At the DFT-PBEsol level, SrZn3Si (space group I4mm) shows a ρ_0λ along c of 13.27 10⁻¹⁶ Ω m², a Voigt-Reuss-Hill Poisson ratio ν_VRH of 0.239, a longitudinal sound velocity v_l (polycrystalline) of 4.773 km s⁻¹, a polycrystalline shear wave velocity of 2.794 km s⁻¹ and a Debye temperature derived from elastic moduli of 347.3 K.
According to DFT-PBEsol, ZnPt2Rh (space group C2/m, No. 12) has a calculated energy gap of 0.00 eV.
According to DFT-r2SCAN, Ba4CaSe3S2 (space group Cm, No. 8) (constrained to the CaPb4Se3S2 lattice) (remark: without LO-TO splitting) has an ω_max(Γ) of 272 1/cm.
At the r2SCAN+D3(BJ)-ATM level, MoMgO4 (space group C2/c, No. 15) shows an E_form of -2.42 eV per atom. Measurements on MoMgO4 (C2/m) find a formation enthalpy of -341.2 kcal/mol (298 K, EMF).
At the HISS level, BSb (space group P42/mnm, No. 136) shows a calculated energy gap of 1.26 eV.
According to mBEEF, Al4In2AsSb5 (space group P3m1, No. 156) (remark: doubtful: the gap is so narrow that the bands may be inverted) has a conduction-band effective mass of 0.08 mₑ.
At the DFT-PBEsol level, tetragonal WBaO4 (applied [110]–[001] shear of +3.6%) (remark: without LO-TO splitting) shows an ω_max(Γ) of 920 1/cm. In experiments on unstrained WBaO4 (I41/a), the highest zone-centre phonon is 925 cm⁻¹ (spontaneous Raman).
At the vdW-DF-cx level, GaIBr (space group C2/m) shows an E_form of -0.93 eV per atom.